Computed values

Q: What does PET-OMAD-S (machine-learned potential) give for In2GaAlP3Sb (Cm) (+2% biaxial strain in the (001) plane)?
A: The average volume per atom is 25 Å³/atom.

Q: What does DFT (r2SCAN) give for Pd3Ag (Pm-3m)?
A: The average volume per atom is 15 Å³/atom.

Task: estimate the vdW-DF2 result for Pb4S3Te (R3m).
Answer: average volume per atom 38 Å³/atom

Task: estimate the hybrid DFT (HSE06) result for Ta3Mn (Cmmm).
Answer: average volume per atom 16 Å³/atom

Q: What does DFT (LDA) give for GaAl3PBi3 (Cm)?
A: The average volume per atom is 28 Å³/atom.

Task: estimate the HSEsol result for Ba2Ni2In (R-3m) (at 4 GPa).
Answer: average volume per atom 28 Å³/atom

Q: What does DFT-PBEsol give for In4Ga2Sb5As (P3m1)?
A: The average volume per atom is 32 Å³/atom.

Task: estimate the DFT (r2SCAN) result for SbGa3NAs3 (Pm).
Answer: average volume per atom 21 Å³/atom

Q: What does PET-OMat-S (machine-learned potential) give for HgZnSSe (Pmm2)?
A: The average volume per atom is 25 Å³/atom.

Q: What does DFT (r2SCAN) give for CrMn2Ga (Fm-3m) (+2.4% biaxial strain in the (001) plane) (remark: doubtful: the run may have ended in a false, metastable or unconverged electronic or spin state)?
A: The average volume per atom is 15 Å³/atom.

Q: What does PET-OMat-S (machine-learned potential) give for BaAgIn6 (P4/mmm)?
A: The average volume per atom is 29 Å³/atom.

Task: estimate the r2SCAN+SOC result for WMoRh6 (P-6m2).
Answer: average volume per atom 14 Å³/atom

Task: estimate the DFT (r2SCAN) result for M'-LuTaO4 (P2/c) (+2.4% biaxial strain in the (100) plane).
Answer: average volume per atom 12 Å³/atom
Measurements on unstrained LuTaO4 (P2/c) find a volume of 11.92 Å³/atom (diffraction).

Q: What does rSCAN give for NaSrAlH6 (F-43m)?
A: The average volume per atom is 11 Å³/atom.

Task: estimate the DFT (LDA) result for CaTiF6 (Fm-3m) (+1% uniaxial strain along [110]).
Answer: average volume per atom 17 Å³/atom
In the lab, unstrained CaTiF6 (R-3m) shows a volume of 16.99 Å³/atom (diffraction).

Q: What does PET-MAD-S 1.6 (machine-learned potential) give for In4AsPBi2 (I-4) (-0.75% biaxial strain in the (001) plane)?
A: The average volume per atom is 32 Å³/atom.

Task: estimate the SevenNet-l3i5 (machine-learned potential) result for Zr3PbO8 (C222).
Answer: average volume per atom 15 Å³/atom

Task: estimate the DFT (r2SCAN) result for IrPS (P213).
Answer: average volume per atom 15 Å³/atom

Q: What does SevenNet-l3i5 (machine-learned potential) give for α-TeO2?
A: The average volume per atom is 16 Å³/atom.
Experimentally, it has a volume of 14.66 Å³/atom (diffraction).

Q: What does HSE06+D3(BJ) give for Nb2O2IBr3 (P1)?
A: The average volume per atom is 23 Å³/atom.

Task: estimate the DFT-PBEsol result for Y3SbSe2 (Immm).
Answer: average volume per atom 25 Å³/atom

Task: estimate the r2SCANh result for MgCd2HgO4 (Cmmm).
Answer: average volume per atom 12 Å³/atom

Q: What does HISS give for Hf4Ni4AlGaSb2 (I-4)?
A: The average volume per atom is 18 Å³/atom.

Task: estimate the DFT (LDA) result for Ca2ZnAuN (P4/mmm).
Answer: average volume per atom 18 Å³/atom